Compound  Symmetry  Case  Method  Remark  Result  lab value
Hf3Ga2  P4/mbm  -  vdW-DF3-opt2  doubtful: it includes the strain energy of another functional's geometry  formation energy from the elements -0.5 eV atom⁻¹  -
FePd8  I4/mmm  -  EAM (force field)  -  min. optical phonon freq. at Γ (imag. as negative) 104.9 1/cm  -
cubic VCo$_2$Pb  No. 225  -  PBEsol  -  D$_{calc}$ 11.37 g/cc; average nearest-neighbor distance 2.613 Å; lattice constant a 6.035 Å; average distance from the Pb site to its 8 nearest neighbors 2.613 Å  -
rhombohedral ordered ScIn$_{0.5}$Ga$_{0.5}$O$_3$  No. 146  +1.5% uniaxial deformation along [11$\bar{2}$0], cell otherwise fixed  MACE-MPA-0 (machine-learned potential)  -  elastic strain energy 2.299 meV per atom; uniaxial stress (tension positive) 4.107 GPa  -
CsCl-type lead sulfide  -  -  vdW-DF3-opt1  -  density of electronic states g(E) within roughly 0.2 eV on either side of the Fermi level 0.325 states/eV per atom; ⟨v$_F$⟩ 4.655 10⁵ m/s  -
cubic Fe$_3$CoN$_4$  No. 215  biaxial ε$_∥$ = +1.5%, (001) plane  PET-OMat-S (machine-learned potential)  -  volume per atom 10 Å³ per atom  -
tetragonal PtIr$_4$Al$_5$  No. 83  -  BLYP  -  density of electronic states g(E) within roughly 0.2 eV on either side of the Fermi level 0.423 states/eV per atom  -
oP10-iron tetraboride  -  -  OFR2  -  volume per atom 7 Å³ per atom  volume 7.28 Å³/atom (diffraction)
C9H8INO2S  P-1  -  HSE06+D3(BJ)  -  calculated minimum direct band gap 3.884 eV  -
trigonal ordered Hg$_{0.25}$Zn$_{0.75}$S  No. 156  biaxial ε$_∥$ = +1%, (0001) plane  TASK  -  m$_h$* (harmonic average over directions) 0.605 m_e  -
B20 cobalt monosilicide  No. 198  biaxial ε$_∥$ = +3%, (110) plane  PBEsol  -  elastic strain energy 24.53 meV per atom; average in-plane stress (σ$_{xx}$ + σ$_{yy}$)/2 (tensile > 0) 11.87 GPa  -
monoclinic Au$_8$Zn$_2$Al  No. 12  -  PBEsol  -  average distance from the Al site to its 12 nearest neighbors 2.848 Å  -
trigonal V$_3$Se$_2$Te$_4$  No. 156  -  MS0  -  density of electronic states g(E) within roughly 0.2 eV on either side of the Fermi level 0.261 states/eV per atom; electron spin polarization in an energy window around E$_F$ 43.57 %; highest spin magnetic moment among all atomic sites 1.306 μB  -
orthorhombic ErSeBr  No. 59  -  PET-OMat-S+D3(BJ) (machine-learned potential)  not the ground state  formation energy from the elements -2.0 eV atom⁻¹  -
VNbO4  P-4m2  -  PBEsol  -  density of electronic states g(E) within roughly 0.2 eV on either side of the Fermi level 0.355 states/eV per atom; electron spin polarization in an energy window around E$_F$ 86.86 %; highest spin magnetic moment among all atomic sites 1.380 μB  -
rhombohedral Ti$_2$Nb$_2$CrN$_5$  No. 166  R$\bar{3}$m ordering, 14% unlike pairs  r2SCAN  -  net magnetic moment μ 0.2 μB/atom  -
hexagonal HfFeSb  No. 186  -  WC  -  calculated band gap E$_g$ 0.0 eV  -
orthorhombic Sr$_2$AuAl  No. 38  -  HSEsol  -  density of electronic states g(E) within roughly 0.2 eV on either side of the Fermi level 0.610 states/eV per atom; ⟨v$_F$⟩ 4.890 10⁵ m/s; polycrystalline shear modulus in the Voigt-Reuss-Hill approximation 13.10 GPa; VRH Young's modulus 34.85 GPa; Poisson's ratio from the Hill-averaged bulk and shear moduli 0.330; longitudinal wave velocity of the polycrystalline aggregate 3.119 km/s  -
cubic perovskite potassium niobate  -  4 GPa  HSE06  -  electron effective mass 0.40 m_e  -
tetragonal Pt$_2$CoAl$_2$  No. 139  -  PBEsol  -  density of electronic states g(E) within roughly 0.2 eV on either side of the Fermi level 0.868 states/eV per atom; electron spin polarization in an energy window around E$_F$ -68.91 %; highest spin magnetic moment among all atomic sites 1.614 μB  -
tetragonal BeGeN$_2$  No. 122  -  r2SCAN  -  elastic Debye temperature θ$_D$ 874.1 K  -
orthorhombic CoNi$_3$Al$_4$  No. 47  biaxial ε$_∥$ = +1%, (100) plane  LDA  -  density of electronic states g(E) within roughly 0.2 eV on either side of the Fermi level 0.475 states/eV per atom  -
ZrRuCoGa  F-43m  -  r2SCAN  -  volume per atom 14 Å³ per atom  -
orthorhombic vanadium digermanide (VGe$_2$)  No. 70  -  r2SCAN  -  D$_{calc}$ 6.915 g/cc; average nearest-neighbor distance 2.564 Å; lattice constant a 5.055 Å; cell length b 8.795 Å; c 16.95 Å; average distance from the Ge site to its 15 nearest neighbors 2.997 Å  -
C24H22N2O4  P-1  at 1.5 GPa  r2SCAN+D3(BJ)  doubtful  m$_h$* (harmonic average over directions) 1.940 m_e  -
tetragonal WGa$_8$  No. 139  -  MACE-MPA-0 (machine-learned potential)  without LO-TO splitting  top zone-centre optical mode 143 1/cm  -
Ni2Mo2Si3Ge  P4mm  -  HSE06  -  density of electronic states g(E) within roughly 0.2 eV on either side of the Fermi level 0.458 states/eV per atom  -
monoclinic C$_2$H$_9$N$_{11}$O$_8$  No. 15  -  r2SCAN+D3(BJ)  doubtful: two programs disagree under rVV10  c 12.66 Å  a = 11.892, b = 8.131, c = 13.038 Å (295 K, X-ray diffraction, on the paper's own axes)
Sb3InTe6  R-3m  R-3m order with 0% unlike pairs  r2SCAN+D3(BJ)  -  formation energy from the elements -0.2 eV atom⁻¹  -
NbW2MoS8  P3m1  +2.4% uniaxial strain along [1-100]  r2SCAN+rVV10  -  volume per atom 19 Å³ per atom  -
trigonal HfW$_2$Se$_4$Te$_2$  No. 156  -  r2SCAN  -  density of electronic states g(E) within roughly 0.2 eV on either side of the Fermi level 0.354 states/eV per atom  -
orthorhombic MgCd$_2$SSe$_2$  No. 44  -  PET-OMat-S (machine-learned potential)  -  bulk elastic modulus 48 GPa  -